First-principles data

At the r2SCAN+U level, OsTi2O6 (space group P21/c) shows a ΔE vs. competing phases of 19 meV per atom.
At the r²SCAN level, Ba2GeO3 (space group P63) shows an atomic volume of 19 Å³/atom.
At the r2SCAN+rVV10 level, Ge3SiTe5 (space group Cm) shows a ρ_calc of 5.38 g/cm3, a ΔE vs. competing phases of 103 meV per atom, an E_coh of 3.25 eV per atom and a total density of states (TDOS) at EF of 0.05 per eV per atom.
According to PBEsol+DMFT at 600 K with a fixed double counting, paramagnetic, Cr2TiZrGe2 (space group P-62m) (double counting: fixed, bands: pbesol, kelvin: 600) has a DMFT gap in the paramagnetic phase of 0.0 eV, a m*/m_band (DMFT) of 3.34, a DMFT-calculated electronic heat capacity coefficient per f.u. of 92.5 mJ/(mol K²), a long-time local moment from DMFT of 1.98 μ_B and an instantaneous local moment from dynamical mean-field theory of 2.79 μ_B.
At the r²SCAN level, AlTiY2 (space group P3) (remark: the magnetic order is undecided) shows a net magnetization of 0.1 μ_B/atom.
At the r²SCAN level, Mo9Ge (space group P-1) shows a calculated band gap of 0.0 eV.
At the r²SCAN level, LiFe3Ni3P4 (space group P-6m2) shows an elastic shear modulus of 75 GPa and a Young modulus of 191 GPa.
According to r2SCAN+rVV10, VSBr (space group P21/m) has a bulk modulus K of 31 GPa.
At the r2SCAN+U level, RuNiZnO4 (space group P4122) shows a ρ_calc of 6.43 g/cm3 and a ΔE vs. competing phases of 19 meV per atom.
At the r²SCAN level, KSiON (space group Ima2) shows a ΔHf of -1.8 eV per atom.
According to r2SCAN+rVV10, SbAs3 (space group C2/m) has a calculated band gap of 0.0 eV.
According to r²SCAN, Hf2GeO2 (space group P-1) has an atomic volume of 15 Å³/atom.
At the r²SCAN level, Ti2GeO2 (space group C2/m) shows a calculated band gap of 0.0 eV.
At the r²SCAN level, AlHfB4 (space group Pbam) shows a ρ_calc of 7.44 g/cm3, a ΔE vs. competing phases of 145 meV per atom, an E_coh of 6.21 eV per atom and a total density of states (TDOS) at EF of 0.16 per eV per atom.
According to AFQMC on cohesion (against r2SCAN), ScZnLiN2 (space group P3m1) has an auxiliary-field quantum Monte Carlo correction to the cohesive energy of -0.03 eV per atom.
According to r²SCAN, Cr3FeTe6 (space group P-31c) has a ρ_calc of 6.46 g/cm3, a ΔE vs. competing phases of 17 meV per atom, an E_coh of 3.23 eV per atom and a total density of states (TDOS) at EF of 0.33 per eV per atom.
At the r2SCAN+rVV10 level, RuBiAgO4 (space group Pnma) shows a ΔHf of -1.0 eV per atom.
At the r2SCAN+rVV10 level, WRuO5 (space group Cc) shows a maximum atomic magnetic moment μ_max of 0.95 μ_B, a saturation magnetization of 0.00 T and a magnitude of the spin polarization at the Fermi level of 0.00 %.
At the r²SCAN level, Sr4Nd4N2H7F7 (space group F-43m) shows a ΔHf of -2.3 eV per atom.
At the r2SCAN+U level, Na9Fe4Mo5O28P (space group R3m) shows a calculated min. direct gap of 2.26 eV.
According to r2SCAN+U, NiTe2O5 (space group Pnma) has an elastic shear modulus of 27 GPa and a Young modulus of 70 GPa.
According to r²SCAN, Gd2RuO5 (space group C2/m) has a ΔHf of -2.8 eV per atom.
According to r2SCAN+rVV10, Al2MgS4 (space group Pmmn) (nonmagnetic calculation) has an atomic volume of 18 Å³/atom. Measurements on Al2MgS4 (Pnma) find a volume of 19.10 Å³/atom (diffraction).
At the r2SCAN with spin-orbit coupling, self-consistent level, Ir5Mn7 (space group Pmmm) shows a MAE per unit volume K in r2SCAN with self-consistent spin-orbit coupling of 0.46 MJ/m³ and a magnetocrystalline anisotropy energy per magnetic site in r2SCAN with self-consistent spin-orbit coupling of 0.067 meV.
According to r²SCAN, Ta3GdO9 (space group P21/m) has a bulk modulus K of 148 GPa.
At the r²SCAN level, BaLa2Ga2As4 (space group P21/c) shows a ΔHf of -1.2 eV per atom.
According to r²SCAN, W3TiSi2 (space group F222) has a calculated band gap of 0.0 eV.
At the r2SCAN+rVV10 level, Pd2CuRb2S4 (space group Cmcm) shows a ΔHf of -0.8 eV per atom.
According to r²SCAN, La5YGe4 (space group P4/mmm) (remark: the magnetic order is undecided) has a net magnetization of 0.0 μ_B/atom.
According to r²SCAN, Cr2Si (space group P31m) has a maximum atomic magnetic moment μ_max of 2.94 μ_B, a saturation magnetization of 0.07 T and a magnitude of the spin polarization at the Fermi level of 2 %.
At the r2SCAN+U level, MnSO4 (space group Cmcm) shows a maximum atomic magnetic moment μ_max of 4.24 μ_B, a saturation magnetization of 0.00 T and an energy of the lowest non-ferromagnetic order relative to the ferromagnetic state of -5 meV per magnetic atom. Experiment gives MnSO4 (Cmcm) an ordered moment of 4.8 μB (orthorhombic, for Mn, 4.2 K).
According to r2SCAN+rVV10, Cr4LiSe5 (space group I4/m) has a ρ_calc of 5.46 g/cm3, a ΔE vs. competing phases of 31 meV per atom, an E_coh of 3.86 eV per atom and a total density of states (TDOS) at EF of 0.24 per eV per atom.